Computed values

VRh3 intermetallic (space group Pm-3m), antimony-for-vanadium substitution (Sb_V), 1 in 8 | HSE06 hybrid DFT | density of states within about 0.4 eV of the Fermi energy 0.413 states/eV per atom
(100) Ag1 P1 S4 Zn1 surface (space group I-4), 14.2 Å film | HSE06 hybrid DFT | calculated lowest direct band-gap energy E_dir 3.618 eV [experiment: bulk Ag1 P1 S4 Zn1 (Pna21): band gap 2.76 eV (powder, optical gap)]